DFT results

Calculations on Be in P63/mmc with PBEsol yield a volume of 7.8 Å³ per atom. When it is measured, the volume is 8.11 Å³/atom (diffraction).
With PBEsol, we obtain for A15 Ti₃Ir a volume of 15.2 Å³ per atom. Experimentally, it has a volume of 15.64 Å³/atom (diffraction).
Calculations on hcp hafnium in P6₃/mmc, no. 194 with PBE yield a volume of 22.4 Å³ per atom. In experiments on it, the volume is 22.38 Å³/atom (diffraction).
With WC, we obtain for KLiSe in P4/nmm a volume of 24.0 Å³ per atom. In the lab, it shows a volume of 24.62 Å³/atom (diffraction).
With MS2, we obtain for zinc-blende SiGe in F-43m a volume of 21.4 Å³ per atom.
With SevenNet-0 (machine-learned potential), we obtain for B19 MoIr in Pmma, no. 51 a volume of 15.0 Å³ per atom. In the lab, it shows a volume of 14.64 Å³/atom (diffraction).
With PBEsol, we obtain for CaMg₂Bi₂ in P3̄m1, no. 164 (under an applied pressure of 4 GPa) a volume of 27.0 Å³ per atom. When CaMg2Bi2 (P-3m1) at ambient pressure is measured, the volume is 29.76 Å³/atom (diffraction).
With SevenNet-0 (machine-learned potential), we obtain for Nb₂Si₂C₃ in I4/mmm, no. 139 a volume of 11.6 Å³ per atom.
Calculations on TaGa3 in Pm-3m with rSCAN yield a volume of 15.8 Å³ per atom. Experimentally, TaGa3 (I4/mmm) has a volume of 16.05 Å³/atom (diffraction).
With PET-OMAD-S (machine-learned potential), we obtain for Ti₂ZrC₃ in I4/mmm, no. 139 a volume of 11.0 Å³ per atom.
With PBEsol, we obtain for D022 titanium trialuminide a volume of 15.6 Å³ per atom.
With PET-OMAD-S+D3(BJ) (machine-learned potential), we obtain for rock-salt barium sulfide in Fm3̄m, no. 225 a volume of 30.7 Å³ per atom. When it is measured, the volume is 32.58 Å³/atom (diffraction).
With LDA, we obtain for ZnCdO2 in P4/mmm a volume of 11.1 Å³ per atom.
Calculations on ordered Ge₀.₇₅Si₀.₂₅ in P3m1, no. 156 ((0001) in-plane biaxial strain of -4.5%) with PBE+D3(BJ) yield a volume of 20.5 Å³ per atom.
Calculations on HfSiC2 in P-4m2 with PW91 yield a volume of 13.2 Å³ per atom.
With CHGNet 0.3.0 (machine-learned potential), we obtain for AuGa2 in Fm-3m a volume of 20.0 Å³ per atom. Experiment gives AuGa2 (Fm-3m) a volume of 18.57 Å³/atom (diffraction).
With MACE-MPA-0 (machine-learned potential), we obtain for Ti₂InGe in P6₃/mmc, no. 194 a volume of 19.2 Å³ per atom.
Calculations on rock-salt lead telluride in Fm3̄m, no. 225 with PBE yield a volume of 35.9 Å³ per atom. Measurements on it find a volume of 33.60 Å³/atom (diffraction).
Calculations on TaTiCo₆ in P6̄m2, no. 187 with r2SCAN yield a volume of 11.4 Å³ per atom.
With PW91, we obtain for B1 magnesium oxide (under an applied pressure of 3 GPa) a volume of 9.6 Å³ per atom. In the lab, MgO (Fm-3m) at ambient pressure shows a volume of 9.31 Å³/atom (296 K, diffraction).
With PBE+D3(BJ), we obtain for zinc-blende boron phosphide in F4̄3m, no. 216 (under uniaxial strain of +1.6% in the [001] direction) a volume of 11.5 Å³ per atom. As measured, unstrained BP (F-43m) has a volume of 11.77 Å³/atom (diffraction).
With PET-OMAD-S (machine-learned potential), we obtain for RuGa in R3̄m, no. 166 a volume of 13.3 Å³ per atom. As measured, RuGa (Pm-3m) has a volume of 13.64 Å³/atom (diffraction).
With PBE, we obtain for Cs2GeCl6 in Fm-3m a volume of 33.5 Å³ per atom. Experimentally, it has a volume of 29.56 Å³/atom (diffraction).
Calculations on B3 aluminum antimonide with PBEsol yield a volume of 29.2 Å³ per atom. Experiment gives it a volume of 28.86 Å³/atom (diffraction).